DFT results

Formula, Space group, Functional, Average volume per atom [Å³ per atom], experiment
Ga2Te3, "R-3m, No. 166", PET-OMAD-S (machine-learned potential), 25.7, -
GeSi3, "C2/m, No. 12", PET-MAD-S 1.6 (machine-learned potential), 20.8, -
TiSi, "Cmmm, No. 65", GGA-PBE, 14.6, -
CuPt-type GaInAs2, -, PET-OMat-S (machine-learned potential), 26.8, -
SiO2, "Cc, No. 9", Vashishta (force field), 14.4, volume 14.74 Å³/atom (diffraction)
GePbN2O, "Cm, No. 8", GGA-PBEsol, 16.5, -
SnGe3, "R3m, No. 160", MACE-MPA-0 (machine-learned potential), 26.2, -
elpasolite ScKCs2Cl6, -, GGA-PBE, 33.9, -
GaAlAs2, "P3m1, No. 156", PET-MAD-S 1.6 (machine-learned potential), 22.9, -
Sn2SiGeO8, Immm, r²SCAN, 10.3, -
Mo2WCrO12, "P1, No. 1", PET-OMat-S (machine-learned potential), 13.7, -
Pb2TeSe, "P4/mmm, No. 123", LDA, 29.8, -